Computed values

PET-OMat-S (machine-learned potential) predicts that a neutral Co-site vacancy (VCo) (site 2 of 3) in Co5PtAl6 (Cmmm, #65) (36-atom supercell, referenced to the pure elements) has an E_f of 1.2 eV.

r2SCAN+rVV10+SOC gives a freestanding sheet of PbAt2 (R-3m, #166) (1-layer slab) an EA of 4.2 eV.

r2SCAN meta-GGA gives Pb6S2TeSe3 (Cm, #8) a polycrystalline shear modulus in the Voigt-Reuss-Hill approximation of 25.35 GPa, a Young's modulus (Voigt–Reuss–Hill average) of 63.45 GPa, a largest normal-mode wavenumber at the simulation cell's Brillouin-zone center of 196.7 1/cm, an energy of mixing ΔE_mix (reference states: Pb3STe2 and Pb3SSe2, both in space group P-3m1) of 6.469 meV/atom, a Poisson's ratio (Hill) of 0.251 and an aggregate compressional wave velocity V_P of 3.112 km s⁻¹.

EV93 gives U4Ir4TlIn (P4/m) a density of states within about 0.4 eV of the Fermi energy of 1.871 states/eV per atom, a spin polarisation in the vicinity of the Fermi level of 52.04 % and a highest spin moment of any atom of 1.528 μB.

DFT (PBEsol) predicts that LuTeH (11-20) (P-6m2, #187) (9.6 Å slab) has a surface energy of 0.9 J/m2.

HSE06 hybrid DFT gives a neutral P-site vacancy (VP) (next to 2 Ga and 2 In) in In3GaP4 (I2_12_12_1, #24) (32-site supercell) a calculated widest DOS gap near the Fermi level E_F of 0.605 eV and a calculated E_gap (HOMO-LUMO) of 0.000 eV. When In0.75Ga0.25P (P63mc) is measured, the band gap is 1.6 eV (nanostructure, 10 K, photoluminescence assigned to band-to-band emission).

SG4 gives NbRu6Al5 (001) (Immm, #71) (19.1 Å slab) a density of states within about 0.2 eV of the Fermi energy of 0.733 states/eV per atom.

HSE03 gives Zr3TiMo2N6 (100) (C2/m, #12) (15.5 Å slab) a calculated energy band gap of 0.0 eV.

DFT (PBEsol) gives Ba2SnGeO6 (P2_1, #4) a V/N of 17 A^3/atom.

DFT (PBEsol) predicts that Al3GaP2As2 (P-1, #2) has a hole effective mass m_h* harmonically averaged over directions of 0.252 mₑ and an energy of mixing ΔE_mix (reference states: Ga2PAs and Al2PAs, both in space group P21/m) of -5.046 meV/atom.

r2SCAN+D3(BJ) predicts that Mg4Zn3CdTe8 (C2, #5) (remark: doubtful: it includes the strain energy of another functional's geometry) has a formation enthalpy of -0.8 eV/atom.

HSEsol predicts that Fe substituting for Ni (10-fold site) in LaZrNi4Ga2 (P-6m2) (25% Fe) has a density of states within about 0.4 eV of the Fermi energy of 0.418 states/eV per atom, a spin polarisation in the vicinity of the Fermi level of 13.13 %, a total spin moment per cell of 3.743 μB and a highest spin moment of any atom of 3.248 μB.

vdW-DF predicts that a neutral S-site vacancy (VS) (site 6 of 7) in Nb2Mo2S7Se (P3m1, #156) (36-site supercell) has a density of states within about 0.4 eV of the Fermi energy of 0.469 states/eV per atom.

HSE06 hybrid DFT predicts that NaAgN2O4 (100) (Fdd2, #43) (3.8 Å slab) has a calculated minimum direct energy gap of 4.018 eV.

PET-MAD-S 1.6 (machine-learned potential) predicts that IrAu8 (110) (I4/mmm, #139) (6.1 Å slab) has a surface energy of 1.1 J/m2.

r2SCAN meta-GGA gives TiCoAl (10-10) (P-62m, #189) (13.9 Å slab) (remark: doubtful: the cells may differ in a second way, such as a distortion that only some of them made, so their differences needn't come from the stated change) a density of states within about 0.2 eV of the Fermi energy of 0.381 states/eV per atom, a spin polarisation in the vicinity of the Fermi level of 42.82 % and a highest spin moment of any atom of 1.505 μB.

DFT (PBEsol) gives In3GaAsPSb2 (Amm2, #38) a formation enthalpy of -0.1 eV/atom.

HSE06 hybrid DFT gives a Pb dopant on an Al site (PbAl) in L21 MnFe2Al (site fraction 1/8) (remark: not the ground state) a density of states within about 0.4 eV of the Fermi energy of 0.450 states/eV per atom, a spin polarisation in the vicinity of the Fermi level of -41.24 %, a total spin moment per cell of 63.98 μB and a highest spin moment of any atom of 3.474 μB.

DFT (PBEsol) predicts that TiNiSi-type MnNiGe (010) (3.6 Å slab) has a highest spin moment of any atom of 3.468 μB.

DFT (PBEsol) predicts that Mn substituting for Si in 3C-SiC (F-43m) (1 in 16) has a total spin moment per cell of 3 μB and a highest spin moment of any atom of 2.303 μB.

mBEEF gives the (100) surface of Zr2Ag3 (P4/nmm) (5.2 Å film) a WF of 3.7 eV.

r2SCAN meta-GGA gives Au4In2SnSb (100) (I4/mmm, #139) (8.4 Å slab) (remark: doubtful) a WF of 4.4 eV.

DFT (PBEsol) gives CoGaGe (P4/nmm, #129) a total magnetic moment per atom of 0.2 μ_B/atom.

DFT (PBEsol) gives AgAlSe2 (P-4m2) a calculated widest DOS gap near the Fermi level E_F of 0.664 eV and a calculated E_gap (HOMO-LUMO) of 0.664 eV. As measured, AgAlSe2 (I-42d) has a band gap of 2.55 eV.